compound  space group  system  functional  remark  result  lab value
α′-CoFe  -  -  DFT (PBEsol)  -  magnetization M 2.26 Bohr magnetons per atom  saturation moment per atom 2.35 μB (CuZn type, 0 K, ordered state)
monoclinic ordered Hf0.625Zr0.375N  #8  -1% axial strain in the [010] direction  DFT (PBEsol)  -  electronic density of states near the Fermi level (within about 0.4 eV) 0.302 states/eV per atom; applied uniaxial stress (σ > 0 for tension) -3.768 GPa  -
monoclinic ordered AlP0.8Sb0.1As0.1  #6  in the Ga10P8SbAs lattice  HSE03  -  computed smallest direct gap 0.939 eV  -
monoclinic ordered Sc0.5Ga0.125Al0.375N  #6  -  DFT (PBEsol)  -  computed smallest direct gap 0.575 eV  -
monoclinic GeSi2N4  #6  -  DFT (PBEsol)  -  shortest bond length from Si to its first coordination sphere 1.727 angstrom; longest Si–neighbour distance in the first coordination sphere 1.769 angstrom  -
trigonal ordered Cd0.5Zn0.5Se0.5Te0.5  #156  -  MACE-MPA-0 (machine-learned potential)  -  E_f -0.55 eV per atom  -
rhombohedral ZnCl2  #166  -  LDA+U  -  effective mass of electrons 0.34 m_0  -
tetragonal CaMgTi2P4  #123  -  MACE-MPA-0 (machine-learned potential)  -  C44 35.89 GPa; ν_VRH 0.257; longitudinal wave velocity of the polycrystalline aggregate 6.679 km/s; shear sound speed (polycrystalline) 3.820 km/s; Debye temperature from elastic constants 481.9 K  -
rock-salt TlBr  Fm-3m  -  DFT (PBEsol)  -  mass density 6.699 g/cc; nearest-neighbor distance averaged over all atoms 3.278 angstrom; lattice parameter a 6.557 angstrom; ⟨d⟩ from the Br site to its 6 NNs 3.278 angstrom  TlBr (Fm-3m): a = 6.56 Å (film); TlBr (Pm-3m): density 7.462 g/cm³
Zr2GeSiO8  P-4m2  +1.5% biaxial strain in the (100) plane  DFT (PBEsol)  -  volume per atom 24.7 Å³ per atom  -
HMnO2  Cmcm  -  DFT (PBEsol)  -  volume per atom 8.6 Å³ per atom  HMnO2 (Pnma): volume 8.72 Å³/atom (diffraction)
tetragonal Pb2BiNbO6  #123  -  WC  doubtful: it includes the strain energy of another functional's geometry  E_f -1.48 eV per atom  -
rhombohedral BaCdSn2O6  #146  -  DFT (PBE)  -  E_f -1.76 eV per atom  -
trigonal HfSiC2  #156  -  PW91  doubtful: it includes the strain energy of another functional's geometry  E_f -0.15 eV per atom  -
cubic LaLi2In  #225  -  PET-OMat-S (machine-learned potential)  -  volume per atom 22.6 Å³ per atom  -
Ba2HfZrO6  Fm-3m  -3% biaxial strain in the (001) plane  DFT (PBEsol)  -  effective mass of electrons 0.45 m_0  -
monoclinic SnGe4Si7  #8  -  DFT (PBEsol)  -  minimum optical phonon frequency ω_min at the Γ point (imaginary modes negative) 51.76 cm-1  -
orthorhombic ordered Sn0.5Ge0.5O2  #65  +1.5% axial strain in the [010] direction  DFT (PBE)  without LO-TO splitting  highest optical phonon frequency at Γ 728 cm-1  -
monoclinic PbGeSi10  #8  -  DFT (r2SCAN)  -  ⟨d⟩ from the Pb site to its 4 NNs 2.588 angstrom  -
rhombohedral ordered Cd0.2Zn0.8O  #160  -  SevenNet-0 (machine-learned potential)  -  volume per atom 13.3 Å³ per atom  -
hexagonal TiSi2C3  #186  -  DFT (PBEsol)  -  volume per atom 11.2 Å³ per atom  -
tetragonal NaBa2LaTi4O12  #111  in the NaPb2LaTi4O12 lattice  PBE0  -  computed smallest direct gap 4.020 eV  -
ScSb  Fm-3m  at 16 GPa  DFT (r2SCAN)  -  electronic density of states near the Fermi level (within about 0.2 eV) 0.150 states/eV per atom  -
rhombohedral CdPtF6  #148  in the ZnPtF6 lattice  DFT (r2SCAN)  -  computed band-gap energy 2.76 eV  -
orthorhombic CaFeOS  #36  -  PBE0  -  largest atomic spin magnetic moment 3.443 μB  -
LiSbTe2  R-3m  -2% biaxial strain in the (0001) plane  LAK  -  computed band-gap energy 0.81 eV  -
L12 NiAu3  #221  -  EAM (force field)  -  volume per atom 15.6 Å³ per atom  -
InGa2BN4  P3m1  -  DFT (r2SCAN)  doubtful: it includes the strain energy of another functional's geometry  E_f -0.27 eV per atom  -
tetragonal MgSn3O4  #123  -  rev-vdW-DF2  -  volume per atom 16.6 Å³ per atom  -
trigonal GeCSi2O8  #143  at p = 5 GPa  DFT (PBE)  -  volume per atom 13.1 Å³ per atom  -
Mg2CdZnS4  Pm  -  PET-OMat-S (machine-learned potential)  -  bulk elastic modulus 57 GPa  -
Ti2Pt2GeSi  R3m  +2% biaxial strain in the (11-20) plane  optB88-vdW  -  hole effective mass (harmonic mean over directions) 0.685 m_0  -